When Ba4Zr3TiO12 in P4/mmm, tetragonal is calculated with r2SCAN, the calculated band gap is 2.24 eV.
When hexagonal lanthanum oxysulfide (biaxially strained by +1.2% in the (11-20) plane) is calculated with optB88-vdW, the calculated band gap is 2.88 eV.
When ZrTiN in Cmmm is calculated with LDA, the calculated band gap is 0.00 eV.
When WMoCoB2 in Cmmm is calculated with PBEsol, the calculated band gap is 0.00 eV.
When Al6P5As in P3m1 (+2% biaxial strain in the (0001) plane, other dimensions held) is calculated with LDA, the calculated band gap is 1.35 eV.
We ran HSE06 on 4H-germanium (biaxially strained by -1% in the (0001) plane) and found that its calculated band gap is 0.64 eV.
We ran HSE06@PBE on Na2TaNbO6 in P4/mmm (-3% biaxial strain in the (001) plane, other dimensions held) and found that its calculated band gap is 3.68 eV.
We ran r2SCAN on BiTaTe2Se2 in P3m1 and found that its calculated band gap is 0.00 eV.
We ran HSE06@PBE on Ba2CaWO6 (barium calcium tungstate) in I4/m, tetragonal (biaxially strained by -1.2% in the (110) plane) and found that its calculated band gap is 4.73 eV. Experimentally, unstrained Ba2CaWO6 (I4/m) has an optical gap of 3.6 eV (at room temperature, from the onset of optical absorption).
We ran HSE03 on In4Se3 (tetraindium triselenide) in Pnnm, orthorhombic (biaxially strained by +1.2% in the (001) plane) (remark: doubtful: the step to a band edge, which was taken from another method's bands, may not hold here) and found that its calculated band gap is 0.25 eV. Measurements on unstrained In4Se3 (Pnnm) find a band gap of 0.65 eV.
We ran HSE06@PBE on MgZnBr4 in P2/m, monoclinic and found that its calculated band gap is 4.48 eV.
We ran HSEsol on rutile stannic oxide and found that its calculated band gap is 2.63 eV. In experiments on it, the band gap is 3.6 eV (n-type).
When CaMg3O8 in R-3, rhombohedral is calculated with HSE06@PBE, the calculated band gap is 5.66 eV.
When WMoS3Se in P3m1, trigonal is calculated with PBE+D3(BJ), the calculated band gap is 0.70 eV.
When GeO in P4/nmm (at 0.5 GPa) is calculated with GW (G₀W₀@PBE), the calculated band gap is 1.25 eV.
We ran HSE06@PBE on GeHf2O6 in C2, monoclinic (biaxially strained by +1.2% in the (100) plane) and found that its calculated band gap is 6.00 eV.
We ran WC on In2SeS in P3m1, trigonal and found that its calculated band gap is 0.38 eV.
We ran PBE+D3(BJ) on Cd2Zn3O5 in R3m (+3% biaxial strain in the (10-10) plane) and found that its calculated band gap is 0.00 eV. As measured, Cd0.4Zn0.6O (alloy, wurtzite, P63mc) has an optical gap of 2.95 eV (direct, electrodeposited polycrystalline film, optical transmission).
When GaN (gallium(III) nitride) in P-6m2, hexagonal is calculated with PBE0@PBE, the calculated band gap is 3.14 eV. In the lab, GaN (hexagonal, P63mc) shows a band gap of 3.44 eV (298 K).
We ran r2SCAN on spinel Sn3N4 in Fd-3m and found that its calculated band gap is 0.93 eV. As measured, it has a band gap of 1.6 eV (γ, spinel, direct, approximate).
We ran HSE06@PBE on Cs2AlGaS4 in C2, monoclinic and found that its calculated band gap is 4.30 eV.
We ran HSE06@PBE on MgCdZnO3 in Cm (+3% uniaxial strain along [001], other dimensions held) and found that its calculated band gap is 2.33 eV.
We ran r2SCAN on Zr2Zn in I4/mmm, tetragonal and found that its calculated band gap is 0.00 eV.
When Pb2HfTiO6 in P4mm, tetragonal is calculated with PBEsol, the calculated band gap is 1.72 eV.
When Ga4Se3S in P3m1 is calculated with PBE+D3(BJ), the calculated band gap is 0.90 eV.
We ran r2SCAN on Cd3GeO4 in Cm and found that its calculated band gap is 0.00 eV.
When CuCrTe2 in P-3m1, trigonal is calculated with PBEsol, the calculated band gap is 0.00 eV.
When L10 CoPt (ferromagnetic configuration) is calculated with r2SCAN, the calculated band gap is 0.00 eV. In experiments on CoPt (phase not stated), the band gap is 0 eV (metallic, no gap).
When Pt2GeSi in P2_1/m, monoclinic is calculated with AM05, the calculated band gap is 0.00 eV.
We ran AM05 on Ba2SrTi3O9 in Cmm2, orthorhombic and found that its calculated band gap is 1.77 eV.
We ran r2SCAN on CaBaSn2O6 in P4/mmm, tetragonal and found that its calculated band gap is 1.56 eV.
We ran GW (G₀W₀@PBEsol) on Sc2GaN3 in P-3m1, trigonal (in the Sc2AlN3 lattice) and found that its calculated band gap is 1.84 eV.